Calculated properties

Task: estimate the PET-MAD-S 1.6+D3(BJ) (machine-learned potential) result for Cd2F6Mg (space group #162).
Answer: second-order elastic constant C44 46.62 GPa, Poisson's ratio (Voigt–Reuss–Hill average) 0.344, speed of sound (longitudinal, polycrystalline) 5.082 km s⁻¹, transverse acoustic velocity v_T in polycrystalline form 2.481 km s⁻¹ and Debye temperature from elastic constants 353.2 K

Task: estimate the MACE-MPA-0 (machine-learned potential) result for B2GaSTi4 (space group #187).
Answer: second-order elastic constant C44 98.59 GPa, Poisson's ratio (Voigt–Reuss–Hill average) 0.247, speed of sound (longitudinal, polycrystalline) 7.173 km s⁻¹, transverse acoustic velocity v_T in polycrystalline form 4.157 km s⁻¹ and Debye temperature from elastic constants 571.7 K

Task: estimate the PET-OMat-S (machine-learned potential) result for Zn6S2SeTe3 (space group P3m1).
Answer: second-order elastic constant C44 20.32 GPa, Poisson's ratio (Voigt–Reuss–Hill average) 0.294, speed of sound (longitudinal, polycrystalline) 4.027 km s⁻¹, transverse acoustic velocity v_T in polycrystalline form 2.174 km s⁻¹ and Debye temperature from elastic constants 245.8 K

Q: What does PET-MAD-S 1.6 (machine-learned potential) give for CCl2In2 (space group #164)?
A: The second-order elastic constant C44 is 4.49 GPa and the Poisson's ratio (Voigt–Reuss–Hill average) is 0.260.

Task: estimate the PET-OMAD-S (machine-learned potential) result for Al3IrRh2 (space group #123).
Answer: second-order elastic constant C44 118.6 GPa, Poisson's ratio (Voigt–Reuss–Hill average) 0.280, speed of sound (longitudinal, polycrystalline) 5.828 km s⁻¹, transverse acoustic velocity v_T in polycrystalline form 3.224 km s⁻¹ and Debye temperature from elastic constants 452.7 K

Task: estimate the PET-OMat-S (machine-learned potential) result for NiSiTi (space group #186).
Answer: second-order elastic constant C44 104.9 GPa, Poisson's ratio (Voigt–Reuss–Hill average) 0.262, speed of sound (longitudinal, polycrystalline) 7.170 km s⁻¹, transverse acoustic velocity v_T in polycrystalline form 4.069 km s⁻¹ and Debye temperature from elastic constants 566.0 K

Task: estimate the PET-MAD-S 1.6 (machine-learned potential) result for BaN2Zr (space group #122).
Answer: second-order elastic constant C44 38.40 GPa, Poisson's ratio (Voigt–Reuss–Hill average) 0.363, speed of sound (longitudinal, polycrystalline) 4.689 km s⁻¹, transverse acoustic velocity v_T in polycrystalline form 2.177 km s⁻¹ and Debye temperature from elastic constants 271.9 K

Q: What does SevenNet-l3i5+D3(BJ) (machine-learned potential) give for AcCsO2 (space group #194)?
A: The second-order elastic constant C44 is 13.88 GPa, the transverse acoustic velocity v_T in polycrystalline form is 1.855 km s⁻¹ and the Debye temperature from elastic constants is 220.0 K.

Task: estimate the PET-OMat-S (machine-learned potential) result for Ga5IrTa (space group #123).
Answer: second-order elastic constant C44 48.23 GPa, Poisson's ratio (Voigt–Reuss–Hill average) 0.370, speed of sound (longitudinal, polycrystalline) 4.127 km s⁻¹, transverse acoustic velocity v_T in polycrystalline form 1.876 km s⁻¹ and Debye temperature from elastic constants 245.4 K

Task: estimate the PET-OMat-S (machine-learned potential) result for AsB4P2Sb (space group #160).
Answer: second-order elastic constant C44 104.5 GPa, Poisson's ratio (Voigt–Reuss–Hill average) 0.163, Vickers hardness (empirical model) 16.92 GPa, speed of sound (longitudinal, polycrystalline) 7.864 km s⁻¹, transverse acoustic velocity v_T in polycrystalline form 4.989 km s⁻¹ and Debye temperature from elastic constants 679.1 K

Q: What does DFT (PBEsol) give for half-Heusler IrSbZr?
A: The second-order elastic constant C44 is 77.74 GPa, the Poisson's ratio (Voigt–Reuss–Hill average) is 0.304, the speed of sound (longitudinal, polycrystalline) is 4.941 km s⁻¹, the transverse acoustic velocity v_T in polycrystalline form is 2.624 km s⁻¹ and the Debye temperature from elastic constants is 317.7 K.
When it is measured, the longitudinal speed of sound is 4.479 km/s (polycrystal, 97% dense, 295 K, ultrasonic measurement), the transverse speed of sound is 2.486 km/s (polycrystal, 97% dense, 295 K, ultrasonic measurement) and the Debye temperature is 297 K (polycrystal, 97% dense, from elastic constants, from ultrasonic sound speeds).

Q: What does LDA+SOC give for Br6Fr2KY (space group #225)?
A: The second-order elastic constant C44 is 2.93 GPa and the Poisson's ratio (Voigt–Reuss–Hill average) is 0.337.

Q: What does PET-OMat-S (machine-learned potential) give for FePt2In (space group P4/mmm) (remark: not the ground state)?
A: The second-order elastic constant C44 is 53.45 GPa, the Poisson's ratio (Voigt–Reuss–Hill average) is 0.396, the speed of sound (longitudinal, polycrystalline) is 3.824 km s⁻¹, the transverse acoustic velocity v_T in polycrystalline form is 1.585 km s⁻¹ and the Debye temperature from elastic constants is 211.9 K.

Q: What does MACE-MPA-0 (machine-learned potential) give for Br6LaNaSr (space group #143)?
A: The second-order elastic constant C44 is 18.08 GPa, the Poisson's ratio (Voigt–Reuss–Hill average) is 0.304, the speed of sound (longitudinal, polycrystalline) is 3.245 km s⁻¹, the transverse acoustic velocity v_T in polycrystalline form is 1.723 km s⁻¹ and the Debye temperature from elastic constants is 184.9 K.

Task: estimate the DFT-LDA result for Pb2In2O5 (space group P4/mmm).
Answer: second-order elastic constant C44 23.11 GPa

Task: estimate the MACE-MPA-0 (machine-learned potential) result for Al2KNbO6 (space group #146).
Answer: second-order elastic constant C44 39.10 GPa, Poisson's ratio (Voigt–Reuss–Hill average) 0.306, speed of sound (longitudinal, polycrystalline) 6.641 km s⁻¹, transverse acoustic velocity v_T in polycrystalline form 3.509 km s⁻¹ and Debye temperature from elastic constants 525.4 K